We ran PBE on AlSb in Pmmn (+1.6% biaxial strain parallel to (100)) and found that its lattice parameter a is 3.980 angstrom, its lattice parameter b is 5.775 angstrom, its c-axis lattice parameter is 4.203 angstrom, its density is 5.114 g/cc, its average nearest-neighbour interatomic distance is 2.884 angstrom and its min. Al–1NN distance is 2.884 angstrom. Experimentally, unstrained AlSb (zincblende, F-43m) has a density of 4.22 g/cm³. We ran PBE+U on FeCu2O2F in P-3m1 and found that its volume is 10.9 Å³/atom. We ran EAM (force field) on Ru in Fm-3m and found that its bulk modulus K is 326 GPa. Experiment gives Ru (P63/mmc) a bulk modulus of 314 GPa (single crystal, 295 K). When LuLaO3 in P3m1 is calculated with SCAN, the volume is 14.3 Å³/atom. When YAlN2 in R-3m is calculated with LDA, the electron effective mass m* is 0.31 mₑ. We ran LDA on GaTlSeTe in P4mm (P = 8 GPa) and found that its average DOS within approximately ±0.2 eV of the Fermi level is 0.391 states/eV per atom and its average vF is 8.753 10⁵ m/s. We ran PBEsol on Al3FePt4 in P3m1 and found that its density is 13.27 g/cc, its average nearest-neighbour interatomic distance is 2.561 angstrom, its lattice parameter a is 2.847 angstrom, its c-axis lattice parameter is 16.35 angstrom and its average of the 12 shortest interatomic distances from the Fe site is 2.723 angstrom. We ran PBEsol on Na5LiSe6 in Amm2 (on the lattice of Na5LiS6) and found that its average nearest-neighbour interatomic distance is 2.696 angstrom and its mean distance between the Se site and its first-shell neighbors is 2.576 angstrom. When NiFe3B4 in Imm2 is calculated with SevenNet-l3i5 (machine-learned potential), the Hill shear modulus is 84.37 GPa, the modulus of elasticity (Hill average) is 213.6 GPa, the Poisson's ratio (Hill) is 0.266, the longitudinal wave speed cL in a polycrystal is 6.158 km/s, the polycrystalline shear wave velocity is 3.478 km/s and the θD from elastic constants is 575.4 K. We ran PBE on NaRbGeF6 in P3m1 and found that its density is 3.181 g/cc, its average nearest-neighbour interatomic distance is 2.001 angstrom, its lattice parameter a is 5.721 angstrom, its c-axis lattice parameter is 5.433 angstrom and its average of the 12 shortest interatomic distances from the Na site is 2.875 angstrom. We ran LDA on cubic GaSb (-2.4% [001] uniaxial strain) (remark: without LO-TO splitting) and found that its ω_max(Γ) is 230 1/cm. When unstrained GaSb (zinc blende, F-43m) is measured, the highest zone-centre phonon is 225.6 cm⁻¹ (Raman scattering). When an atomically thin sheet of GeBiSbTe4 (+3% uniaxial strain along the shortest lattice vector) is calculated with HSE06, the calculated minimum direct band gap is 1.165 eV. We ran r2SCAN+SOC on BiPdLaSb in P4/nmm and found that its formation energy per atom is -0.94 eV/atom. We ran PBE on alpha-quartz SiO2 in P3221 (-0.8% biaxial strain parallel to (0001)) and found that its out-of-plane strain ε⊥ for the (0001) orientation is 0.157 %. We ran MACE-MPA-0 (machine-learned potential) on Al2GaInO6 in R3 (-1.2% biaxial strain parallel to (0001)) and found that its volume is 9.9 Å³/atom. We ran revPBE on GePbCSn in P3m1 and found that its average DOS within approximately ±0.2 eV of the Fermi level is 0.278 states/eV per atom.